Computed values

r2SCAN+rVV10 run on Cs3Ag2F6 in C2/c finished: V/N = 20.4 Å³/atom
r2SCAN run on Ga1 Pt5 Sc2 in Cmmm finished: V/N = 15.8 Å³/atom
r2SCAN run on Ga8 N3 Si1 Ti12 in R32, treated as non-magnetic finished: V/N = 14.1 Å³/atom
r2SCAN+rVV10 run on Cd8Zn23AuTe32 in P-42m finished: V/N = 29.7 Å³/atom
r2SCAN run on Cu3 O4 Sr1 in Cmmm finished: V/N = 13.3 Å³/atom
r2SCAN+rVV10 run on Ta7S12 in C2/m finished: V/N = 18.6 Å³/atom
r2SCAN run on Ba3 F2 O12 Ta4 in R-3m finished: V/N = 14.7 Å³/atom
PBEsol run on α-dicobalt silicide finished: V/N = 10.2 Å³/atom [experiment: volume 10.89 Å³/atom (diffraction)]
r2SCAN run on Gd12 O28 P1 Ta3 in C2/m finished: V/N = 13.2 Å³/atom
r2SCAN run on Al6 Co1 Si2 in P-62m finished: V/N = 15.1 Å³/atom
r2SCANh run on Cd2 Mg1 Te3 in Cc finished: V/N = 34.6 Å³/atom
r2SCAN+U run on B2 Fe1 O6 Sn1 in R-3 finished: V/N = 9.9 Å³/atom
r2SCAN run on O11 Sb4 Ta2 in P-1 finished: V/N = 14.8 Å³/atom
r2SCAN+rVV10 run on As4 Ga2 Sr3 in C2/c finished: V/N = 26.7 Å³/atom
optB86b-vdW run on ZrS3 (zirconium trisulfide) in P21/m finished: V/N = 20.8 Å³/atom
r2SCAN+rVV10 run on S2 Sb2 Te1 in R3m finished: V/N = 26.9 Å³/atom
r2SCAN+rVV10 run on Ba4 Rh1 in Cmmm finished: V/N = 50.6 Å³/atom
r2SCAN run on Ge1 O6 Ti2 in P-31m finished: V/N = 9.8 Å³/atom
r2SCAN run on Y3NiAl3Ge2 in P-62m finished: V/N = 19.3 Å³/atom [experiment: volume 19.31 Å³/atom (diffraction)]
HSEsol run on Bi8 Ca8 Cl48 K7 Mg1 in P1 finished: V/N = 31.1 Å³/atom
r2SCAN+rVV10 run on Sr in Im-3m finished: V/N = 54.5 Å³/atom [experiment: Sr (Fm-3m): volume 56.32 Å³/atom (diffraction)]
HSE06+D3 run on Li2 S4 Sn1 Zn1 in I-42m finished: V/N = 20.1 Å³/atom
r2SCAN run on 8H hexagonal perovskite Ba2CrTaO6 finished: V/N = 13.4 Å³/atom
r2SCAN run on Bi4 La3 Pd8 in Fm-3m finished: V/N = 21.8 Å³/atom
r2SCAN+rVV10 run on Li3 S8 Y5 in R-3m finished: V/N = 20.2 Å³/atom
PBEsol run on Ba2 Ni1 O3 P1 Sc1 in P4/nmm finished: V/N = 16.7 Å³/atom
optB86b-vdW run on Al2Te3 (aluminum telluride) in Pmmn finished: V/N = 32.7 Å³/atom
r2SCAN run on Ni7 O8 in Fm-3m finished: V/N = 9.4 Å³/atom
r2SCAN run on B1 Pr1 Pt3 in P4mm finished: V/N = 16.6 Å³/atom [experiment: volume 16.15 Å³/atom (diffraction)]
r2SCAN+U run on Ga1 Na1 O4 Ti1 in Pmmn finished: V/N = 12.2 Å³/atom
r2SCAN run on N5 O1 Ti6 in C2/m finished: V/N = 9.6 Å³/atom
r2SCAN run on Pd1 Si16 Zr15 in C2 finished: V/N = 17.5 Å³/atom